Computed values

RbCuMnS2 in I-4m2, (001) in-plane biaxial strain of -1.5%; PBEsol; largest local magnetic moment (spin contribution) 3.985 μB
Sm3Co11B4 in P6/mmm; PBE; heat of formation -0.3 eV atom⁻¹
Mg4GeSiO8 in F-43m, with the lattice vectors of Mg4SnSiO8; PBEsol; frequency of the lowest Γ-point optical mode (negative values denote imaginary frequencies) 175.1 cm-1
GaAlO3 in R3c; SevenNet-0 (machine-learned potential); heat of formation -2.4 eV atom⁻¹
Li2Zn3Te4 in P-43m; PW91; computed E_gap 1.4 eV
PdTe2 in P-3m1, at a pressure of 6 GPa; rSCAN; D(E) averaged from about 0.2 eV below to about 0.2 eV above E_F 0.463 states/eV per atom
PtCoNiSi6 in I4mm, at 6 GPa; PBEsol; D(E) averaged from about 0.2 eV below to about 0.2 eV above E_F 0.132 states/eV per atom
In2AlN2As in Pm; PET-OMat-S (machine-learned potential); bulk modulus B 85 GPa
HfGeO4 in Cmmm; PBE; bulk modulus B 196 GPa [experiment: HfGeO4 (I41/a): bulk modulus 242 GPa]
InGaN2 in P3m1; PET-OMat-S (machine-learned potential); volume 14 Å³ per atom
HfNbO4 in I41/amd, -0.75% biaxial strain in the (100) plane; PBE (remark: doubtful: the average over energy may be far from the value at the Fermi level itself, and can even change the other way); D(E) averaged from about 0.4 eV below to about 0.4 eV above E_F 0.618 states/eV per atom
cubic perovskite CaHfO3, at a pressure of 3 GPa; HSE06@PBE; computed E_gap 5.6 eV
SiGe in Cm; Tersoff (force field); volume 21 Å³ per atom
HfO2 in P3121; HSEsol; computed E_gap 6.0 eV [experiment: HfO2 (monoclinic, P21/c): band gap 5.7 eV]
MgSc2SiO6 in P-6m2; GW (G₀W₀@PBE); computed minimum direct band gap 3.734 eV
Si2CO6 in C222, at 7.5 GPa; MACE-MPA-0+D3(BJ) (machine-learned potential); volume 11 Å³ per atom
MgAg2 in Cmcm, at 4 GPa; PW91; D(E) averaged from about 0.2 eV below to about 0.2 eV above E_F 0.314 states/eV per atom
CaH4ZnO4, free-standing 2D crystal, in-plane ε_xx = ε_yy = +0.5%; PET-OMat-S+D3(BJ) (machine-learned potential); strain energy E_s 0.211 meV/atom; average in-plane stress σ_2D (+ tensile, − compressive) 0.341 N/m
In2TeS in Ama2, at a pressure of 4 GPa; PBE; computed E_gap 0.0 eV
FeSi in P63/mmc, starting prototype: NiAs; PBEsol (remark: doubtful); net magnetic moment μ 0.2 μ_B/atom [experiment: FeSi (phase not stated): saturation moment per atom 0.1 μB (5 K, disordered alloy, per Fe atom, magnetisation measurements)]
SnSSe in P-3m1; PBE+D3(BJ); bulk modulus B 35 GPa
Sr3ZrTiRuO9 in P3m1, -1.6% uniaxial strain along [0001]; PBEsol; largest local magnetic moment (spin contribution) 1.024 μB; strain energy E_s 2.085 meV/atom; axial stress under uniaxial loading (tensile positive) -3.352 GPa
La2InFeO6 in R-3; LDA; net magnetic moment μ 0.5 μ_B/atom
WMoB4 in P63mc; PBE; D(E) averaged from about 0.4 eV below to about 0.4 eV above E_F 0.289 states/eV per atom
rhombohedral Bi in R-3m; PET-OMAD-S (machine-learned potential); frequency of the lowest Γ-point optical mode (negative values denote imaginary frequencies) 64.21 cm-1
paratellurite (TeO2), (100) plane strained biaxially by +3%, remaining dimensions unchanged; PBEsol; computed minimum direct band gap 2.891 eV [experiment: unstrained TeO2 (alpha-TeO2 (paratellurite), P41212): smallest direct gap 3.79 eV (powder, diffuse reflectance spectroscopy)]
MgZnAsI in P3m1; SevenNet-0 (machine-learned potential); volume 31 Å³ per atom
W2Mo2S3Se5 in Pm, (001) in-plane biaxial strain of +2.4%; HSE06@PBE; computed E_gap 1.1 eV
Al2B3N4As in Cm, at 4.5 GPa; rev-vdW-DF2; computed E_gap 0.0 eV
PtCrO2 in R-3m; r2SCAN+rVV10 (remark: not the ground state); net magnetic moment μ 0.7 μ_B/atom
MnFeAlAs in P21; WC; D(E) averaged from about 0.2 eV below to about 0.2 eV above E_F 0.582 states/eV per atom; spin polarization near the Fermi level -58.92 %; largest local magnetic moment (spin contribution) 2.042 μB
W2Mo2S7Se in Pm, (001) in-plane biaxial strain of -1.6%; r2SCAN+D3(BJ); unit-cell parameter a 5.428 Å; unit-cell parameter b 3.134 Å; c 12.54 Å; ρ 6.716 g/cc; mean distance to the closest neighbouring atom 2.400 Å; shortest S–X distance (X in the first shell) 2.385 Å